Simulation summary

r2SCAN+D3(BJ) predicts that a sheet of GeP has an ionization potential of 5.9 eV.

GGA-PBE predicts that In2NiSn intermetallic (space group P3m1, No. 156) (pressurized to 4 GPa) has a unit-cell parameter a of 3.300 Å, a lattice parameter c of 9.000 Å, a density of 7.962 g/cm³, an average nearest-neighbor distance ⟨dNN⟩ of 2.777 Å, a shortest In–neighbor distance in the first coordination shell of 2.647 Å and a distance from indium to the furthest atom in its first coordination sphere of 3.340 Å.

r2SCAN+rVV10 predicts that SrAl2HfO6 (space group P4/mmm) has a θD^el of 713.9 K.

PBE+D4 gives indium(II) sulfide (space group R3m, No. 160) a cell volume per atom of 26 A^3/atom. In the lab, InS (Pnnm) shows a volume of 23.29 Å³/atom (diffraction).

GGA-PBE gives YB5C (space group P4mm, No. 99) an enthalpy of formation of -0.2 eV atom⁻¹.

PET-OMAD-S+D3(BJ) (machine-learned potential) predicts that InSbSe3 (space group R3m, No. 160) has a cell volume per atom of 24 A^3/atom.

rVV10 predicts that hafnium palladium sulfide (HfPdS4) (space group P2/m, No. 10) (remark: doubtful: the gap is so narrow that the bands may be crossed or inverted) has a calculated band gap of 0.1 eV.

r2SCAN+rVV10 predicts that Ga2SbAs (space group P3m1, No. 156) has an enthalpy of formation of -0.3 eV atom⁻¹.

GGA-PBEsol predicts that Zn5STe4 (space group R3m, No. 160) (+2.4% (0001) biaxial strain) has a relative change in the (0001) interplanar spacing of -1.463 %.

GGA-PBE gives SrZrO3 (space group Amm2) a cell volume per atom of 15 A^3/atom. When SrZrO3 (Pnma) is measured, the volume is 13.79 Å³/atom (diffraction).

r²SCAN predicts that tungsten mononitride (space group P6_3/mmc, No. 194) (-4.5% (0001) biaxial strain) has a calculated band gap of 0.0 eV.

r²SCAN predicts that MoTiNiAl6 intermetallic (space group P2, No. 3) (pressurized to 7.5 GPa) has a density of states within about 0.2 eV of the Fermi energy of 0.479 states/eV per atom.

PBEsol+D3 gives Ga2PAs (space group Pmn2_1, No. 31) (-1% (001) biaxial strain) an electron band mass of 0.08 m_0.

LDA gives hafnium zirconium tin sulfide (HfZrSnS6) (space group P3m1, No. 156) (+2% (0001) biaxial strain, out-of-plane dimension fixed) a calculated minimum direct energy gap of 1.244 eV.

PET-OMat-S (machine-learned potential) gives Li2PbHfSe4 (space group Pmm2) (at 1 GPa) a cell volume per atom of 24 A^3/atom.

HSEsol predicts that hafnium zirconium titanium sulfide (HfZrTi2S8) (space group P2/m, No. 10) (at the lattice parameters of HfZrTi2Se8) has a calculated minimum direct energy gap of 1.398 eV.

PBE+U gives strontium manganese tin oxide (Sr2MnSn2O7) (space group P-42_1m, No. 113) an enthalpy of formation of -2.4 eV atom⁻¹.

GGA-PBE gives hafnium titanium zirconium nitride (HfTi2ZrN4) (space group P2/m, No. 10) a density of states within about 0.2 eV of the Fermi energy of 0.406 states/eV per atom.

PET-OMAD-S (machine-learned potential) predicts that Zn3S2Te (space group P3m1, No. 156) has a K0 of 63 GPa.

GGA-PBE gives Pb6SeS2Te3 (space group P31m, No. 157) (remark: doubtful) an electron band mass of 0.21 m_0.

r²SCAN gives Pb4S2SeTe (space group Pmm2) (remark: doubtful: it includes the strain energy of another functional's geometry) an enthalpy of formation of -0.6 eV atom⁻¹.

GGA-PBEsol gives Co2Ni2SiGe (space group P-6m2, No. 187) a magnetization M of 0.1 μ_B/atom.

MACE-MPA-0 (machine-learned potential) predicts that Li2TaAsO6 (space group R-3, No. 148) has a C44 of 127.1 GPa, a Poisson's ratio from the Hill-averaged bulk and shear moduli of 0.224, a polycrystalline longitudinal sound velocity of 7.032 km s⁻¹, a shear sound speed (polycrystalline) of 4.194 km s⁻¹ and a θD^el of 641.5 K.

MACE-MPA-0 (machine-learned potential) gives YMg2 intermetallic (space group P6_3/mmc, No. 194) (remark: without LO-TO splitting) a highest Γ-point phonon frequency of 285 1/cm.